Computed values

DFT (PBE) run on AuIrF7 [Imma] finished: mean atomic volume = 20.6 Å3/atom
r2SCAN+rVV10 run on RaI2 [Pnma] finished: mean atomic volume = 44.3 Å3/atom
r2SCAN meta-GGA run on Gd₂B₃C₂ [Cmmm, #65] finished: mean atomic volume = 12.4 Å3/atom
r2SCAN+rVV10 run on PtBi2 [P31m] finished: mean atomic volume = 26.0 Å3/atom; vs lab value: PtBi2 (Pa-3): volume 25.09 Å³/atom (diffraction)